Calculated properties

With hybrid DFT (HSE06), we obtain for Ni₃CrS₄ (space group P4̄3m) a largest sphere-integrated Cr moment magnitude of 1.57 μB, a largest sphere-integrated Ni moment magnitude of 1.13 μB and a largest sphere-integrated S moment magnitude of 0.12 μB. With DFT (r2SCAN), we obtain for ScIrPdGa (space group I4̄m2) an electric field gradient (EFG) Vzz at iridium nuclei of 7.34 ×10²¹ V/m² and an EFG asymmetry parameter η at the Ir site of 0.00. With DFT (r2SCAN), we obtain for the (110) surface of YIrO5 (space group C2/c) (ending in half a plane of O over O and O and, on the other side, ending in half a plane of O over O, O and Y) a mean E_surf of 0.87 J m⁻² and an average tensile surface stress (τ11 + τ22)/2 of -0.4 N/m. Calculations on Sn on Mg's site in Cu2MgSnTe4 (space group I-42m) with hybrid DFT (HSE06) (remark: further charges may be stable) yield a (2+/+) level relative to the valence band maximum of 0.20 eV, a (2+/+) level's depth below the conduction band minimum of 0.73 eV, a (+/0) level relative to the valence band maximum of 0.44 eV and a (+/0) level's depth below the conduction band minimum of 0.49 eV. Calculations on K₂IrH₂F₈ (space group P2₁/c) with DFT (r2SCAN) yield a magnitude of the Ir spin magnetic moment with spin-orbit coupling of 0.24 μB and a net spin moment with SOC of 0.15 μB per formula unit. With DFT (r2SCAN), we obtain for the 197Au Mössbauer spectrum of ZrAuZn₄ (space group P6/mmm) a QS(Au) of -2.25 mm/s, an electric field gradient (EFG) Vzz at gold nuclei of -21.2 ×10²¹ V/m² and an EFG asymmetry parameter η at the Au site of 0.00. Calculations on antifluorite dimagnesium stannide (space group Fm3̄m) with MS2 yield an E_f of -0.19 eV per atom. In the lab, Mg2Sn (Fm-3m) shows a formation enthalpy of -76.57 kJ/mol (antifluorite, 300 K). Calculations on Sr₂Cu (space group Pnma) with r2SCAN+rVV10 yield a resistivity × MFP, worst axis of 63.5 ×10⁻¹⁶ Ω m². Calculations on Pd3Tl2Se2 (space group R-3m) with DFT (r2SCAN) yield a hyperbolic window width of 0.00 eV. Calculations on CrMn3Ir12 (space group P4/mmm) with r2SCAN with spin–orbit coupling yield a MAE density of -4.97 MJ/m³ and an E_MAE of -1.7 meV per magnetic atom. With HSE06 with spin–orbit coupling, we obtain for holes in Ba₃ScTe₅ (space group P6₃/mcm) a maximum power factor divided by relaxation time at 600 K of 0.053 ×10¹⁰ W/(m K² s) and a maximum power factor divided by relaxation time at 900 K of 0.13 ×10¹⁰ W/(m K² s). With r2SCAN+rVV10 with HSE06 band edges, we obtain for monoclinic Bi₂Se₃O₁₀ (110) grown on rhombohedral yttrium oxyfluoride (011̄2) (remark: this method missed its lab check) a conduction band step from YOF to Bi₂Se₃O₁₀ of -1.79 eV. Calculations on electrons in Nb₂PdS₆ (space group C2/m) with r2SCAN with spin–orbit coupling (remark: The undoped crystal's own electrons and holes change the coefficient by 10 μV/K or more up to 10²¹ per cm³ at 300 K, up to 10²¹ at 600 K and up to 10²¹ at 900 K, and the second set's often at heavier doping and lower temperature too. Those values hang on the overlap, and on giving electrons and holes the same relaxation time. r2SCAN can close a real gap. HSE06 gives these bands a gap of 0.01 eV) yield a Seebeck coefficient at 300 K and a carrier concentration of 1e+21 cm⁻³ of -7 μV/K. Calculations on germanium/In₀.₄₃₇₅Al₀.₅₆₂₅P₀.₈₇₅Sb₀.₁₂₅, strained to GaAs (110) with HSE06 with spin–orbit coupling (remark: this method failed a lab check: barrier for electrons) yield a conduction band step from Ge to In₀.₄₃₇₅Al₀.₅₆₂₅P₀.₈₇₅Sb₀.₁₂₅ of 0.053 eV. With r2SCAN with spin–orbit coupling, we obtain for YCo₄Ge₂ (space group P4₂/mnm) a MAE density of 1.67 MJ/m³, an E_MAE of 0.26 meV per magnetic atom, a magnetocrystalline anisotropy field μ₀H_A of 5.8 T, a κ (magnetic hardness) of 2.02 and an upper bound on (BH)_max of 102 kJ/m³. With r2SCAN with spin–orbit coupling, we obtain for MgHf₃Co₄ (space group R3̄m) a MAE density of 0.57 MJ/m³, an E_MAE of 0.11 meV per magnetic atom, a magnetocrystalline anisotropy field μ₀H_A of 7.0 T, a κ (magnetic hardness) of 4.11 and an upper bound on (BH)_max of 8 kJ/m³. Calculations on BaIr₄In₂Ge₄ (space group I4̄2m) with DFT (r2SCAN) yield an Ir NQCC (absolute value) of 317 MHz and a highest nuclear quadrupole resonance frequency of iridium of 159 MHz. Calculations on ThOSe (space group P4/nmm) (on the r2SCAN structure) with G0W0 from HSE06 yield a calculated bandgap energy of 2.18 eV. When it is measured, the band gap is 1.65 eV (single crystal, single-crystal optical absorption). With HSE06 with spin–orbit coupling, we obtain for Ba₂SrTe₃ (space group P3̄m1) a thermopower S (undoped, a direction, 900 K) of -325 μV/K and an undoped c-axis Seebeck coefficient at 900 K of -320 μV/K. Calculations on Ra₂AmTaO₆ (space group R3̄) with DFT (r2SCAN) yield a NV (300 K) of 2.6e+20 cm^-3, an energy separation to the next valence band of the same spin of 0.00 eV and an E_VBM − E_VBM(opposite spin) of 2.40 eV. Calculations on the 197Au Mössbauer spectrum of CaAu₂Zn₃ (space group P6/mmm) with DFT (r2SCAN) yield a QS(Au) of -1.09 mm/s, an electric field gradient (EFG) Vzz at gold nuclei of -10.3 ×10²¹ V/m² and an EFG asymmetry parameter η at the Au site of 0.00. Calculations on AgCuNiF₆ (space group P3̄1c) (temp. 300 K) with r2SCAN+U yield a frequency below which phonons contribute 50% of κL in 100 nm grains of 61 cm⁻¹ and a frequency below which phonons contribute 90% of κL in 100 nm grains of 200 cm⁻¹. Calculations on AgIn₂PSe₂ (space group I4̄m2) with r2SCAN+rVV10 yield a mean Ag on-site force constant of 51 N/m, a mean In on-site force constant of 140 N/m, a mean P on-site force constant of 166 N/m and a mean Se on-site force constant of 119 N/m. With r2SCAN with spin–orbit coupling, we obtain for holes in Bi10O12(SeO4)3 (space group C2) (remark: The holes are so heavy that they may hop rather than move in bands, which the calculation assumes) a maximum power factor divided by relaxation time at 300 K of 6.9 ×10¹⁰ W/(m K² s), a maximum power factor divided by relaxation time at 600 K of 8.5 ×10¹⁰ W/(m K² s) and a maximum power factor divided by relaxation time at 900 K of 9.2 ×10¹⁰ W/(m K² s).